Benchmark for rhombohedral NdAlO3

Thermal expansion at 300 K. Calculations give 8.3 10⁻⁶/K with DFT (r2SCAN) and 8 10⁻⁶/K with r²SCAN, quasi-harmonic to first order. Measurements give 10 10⁻⁶/K (trigonal, single crystal).

Formation energy. Calculations give -3.638 eV/atom with r²SCAN+D4, -3.216 eV/atom with DFT (PBE), -3.534 eV/atom with HSE06+D3, -3.428 eV/atom with PBE0, -3.37 eV/atom with DFT (PBEsol), -3.656 eV/atom with r²SCAN+rVV10, -3.66 eV/atom with DFT (LDA), -3.577 eV/atom with DFT (r2SCAN), -3.636 eV/atom with r²SCAN+D3, -3.399 eV/atom with hybrid DFT (HSE06), -3.035 eV/atom with revPBE, -3.35 eV/atom with BLYP, -3.671 eV/atom with r²SCAN0 and -3.414 eV/atom with MACE-MPA-0 (machine-learned potential). In the lab it is -1794.1 kJ/mol, or -3.7189 eV/atom (formation enthalpy, perovskite, 298 K).

Lattice thermal conductivity at 300 K. Calculations give 7.81 W/(m K) with Boltzmann equation in r²SCAN, 7.8 W/(m K) with DFT (r2SCAN) and 6.63 W/(m K) with Boltzmann equation in the hybrid HSE06. Experiment gives 7.5 W/(m K) (thermal conductivity, 295 K).